MgCd2ZnTe4 (space group I-42m), no spin by r2SCAN+rVV10 → formation energy per atom -0.64 eV/atom
InMo₁₆Ni₃₁ (space group Fmm2), no spin by r2SCAN → D_calc 9.82 g/cm3, E_coh 4.94 eV/atom, total DOS at the Fermi energy 0.679 per eV per atom
CrSi2-type HfSn₂, (112̄1) surface, slab: large by RPBE → adsorption energy of atomic hydrogen at the GGA-RPBE level -0.37 eV
BiCuOTe (space group P4/nmm), (1 0 0) surface by r2SCAN (remark: on (100), O next to Bi, H to O) → dissociation barrier of adsorbed H₂O (r2SCAN) 0.38 eV, H₂O dissociation TS energy (r2SCAN) -0.151 eV, r²SCAN co-adsorption energy of adjacent H₂O fragments -0.29 eV
As₂Co₂La (space group I4/mmm) by PBEsol → magnetic moment 0.33 Bohr magnetons per atom; vs experimental value: saturation moment per atom 0.2 μB (single crystal, 2 K, magnetization against field)
LiY₃Zn₂ (space group P3̄m1), (101̄2) surface by r2SCAN → surface energy σ 1.16 J m⁻²
Pt₃Tm₄ (space group R3̄) by r2SCAN → volume per atom 22.1 Å³/atom
Ir₂TiV (space group Cmcm), (2 2 1) surface by r2SCAN → surface energy σ 2.44 J m⁻²